Simulation summary

Ba2SnTe3 (space group C2/c, no. 15)
functional: hybrid DFT (HSE06)
min. Sn–1NN distance: 2.956 Å
longest Sn–neighbour distance in the first coordination sphere: 3.309 Å

CSi4 (space group Imm2, no. 44)
functional: PET-MAD-S 1.6 (machine-learned potential)
cell volume per atom: 15.5 A^3/atom

hafnium germanate (HfGeO4) (space group I-4m2, no. 119)
functional: OFR2
cell volume per atom: 12.2 A^3/atom
expt.: HfGeO4 (I41/a): volume 10.34 Å³/atom (diffraction)

SbScO3 (space group R3m)
functional: RPA@r²SCAN
formation enthalpy: -2.58 eV/atom